Simulation summary

HfRu4Pt in F-43m
functional: DFT (PBEsol)
volume: 15.2 Å^3/atom

BaMoO₆P in P312
functional: DFT (PBEsol)
remark: not the ground state
volume: 13.5 Å^3/atom

thallium bismuth disulfide in R-3m, #166
functional: DFT-LDA
volume: 25.2 Å^3/atom
experimental value: volume 26.59 Å³/atom (295 K, diffraction)

Sr$_2$RuGa in R3m, #160, at p = 4.5 GPa
functional: OFR2
volume: 28.0 Å^3/atom